First-principles data

r2SCAN meta-GGA gives Cu6 In3 Nb2 Ta1 [Cmmm, #65] an average volume per atom of 16 Å3/atom. PET-OMat-S (machine-learned potential) gives Ba1 La1 [P-6m2, #187] an average volume per atom of 47 Å3/atom. r2SCAN meta-GGA gives Ag2ZnSnTe4 [I-4] an average volume per atom of 32 Å3/atom. DFT (PBEsol) predicts that As3 La4 P1 Zn4 [Imm2, #44] has an average volume per atom of 21 Å3/atom. DFT (PBEsol) predicts that Al4 Ga3 In1 La2 [Amm2, #38] has an average volume per atom of 21 Å3/atom. vdW-DF-cx gives Au2 La1 Si2 [I4/mmm, #139] an average volume per atom of 19 Å3/atom. In experiments on it, the volume is 19.15 Å³/atom (diffraction). OFR2 predicts that Ag2 O6 Te1 Zn2 [C2/m, #12] (at 4 GPa) has an average volume per atom of 13 Å3/atom. r2SCAN meta-GGA predicts that BiGaS3 [P21/m] (remark: doubtful: two programs disagree under PBEsol) has an average volume per atom of 27 Å3/atom. HSE06 hybrid DFT gives As2 Cr1 Zr1 [P-3m1, #164] an average volume per atom of 19 Å3/atom. SevenNet-0+D3(BJ) (machine-learned potential) gives As1 Ga1 In2 Sb2 [P3m1, #156] (+1.5% biaxial strain in the (0001) plane) an average volume per atom of 31 Å3/atom. r2SCAN meta-GGA gives base-centered orthorhombic (BCO) NiTi an average volume per atom of 14 Å3/atom. When NiTi (P21/m) is measured, the volume is 13.64 Å³/atom (diffraction). r2SCAN meta-GGA gives Hg3 Pb1 S4 [I-42m, #121] an average volume per atom of 28 Å3/atom. PET-OMAD-S+D3(BJ) (machine-learned potential) predicts that Ba2 S1 Se1 [R-3m, #166] (-1.6% uniaxial strain along [0001]) has an average volume per atom of 32 Å3/atom. r2SCAN+SOC predicts that Mo1 Nb1 P3 Zr1 [R3, #146] has an average volume per atom of 16 Å3/atom. PET-OMat-S (machine-learned potential) predicts that F6 Ni1 Tl1 [R-3, #148] has an average volume per atom of 14 Å3/atom. DFT-LDA predicts that Ge1 Sc3 Se2 [Immm, #71] (+1.5% uniaxial strain along [100]) has an average volume per atom of 19 Å3/atom. r2SCAN meta-GGA predicts that O6 Sn1 Sr2 Zr1 [Pm, #6] has an average volume per atom of 18 Å3/atom. HSE06 hybrid DFT gives CdHgVO4 [Cm] an average volume per atom of 14 Å3/atom. PET-OMAD-S+D3(BJ) (machine-learned potential) gives B1 F4 H3 O1 [P-1, #2] an average volume per atom of 10 Å3/atom. In the lab, it shows a volume of 9.84 Å³/atom (diffraction). PET-OMAD-S (machine-learned potential) predicts that C1 Nb1 Ti1 [R3m, #160] has an average volume per atom of 13 Å3/atom. r2SCAN meta-GGA predicts that Hf1 Sc2 Te4 [Cmmm, #65] has an average volume per atom of 28 Å3/atom. r2SCAN+D3(BJ) predicts that Ga2 H6 Sr1 [R3m, #160] has an average volume per atom of 15 Å3/atom. PET-MAD-S 1.6 (machine-learned potential) predicts that As1 K1 Li1 Na1 S4 [I-4, #82] has an average volume per atom of 24 Å3/atom. r2SCAN meta-GGA predicts that Lu1 N1 Ni1 Si1 [P4/nmm, #129] has an average volume per atom of 13 Å3/atom.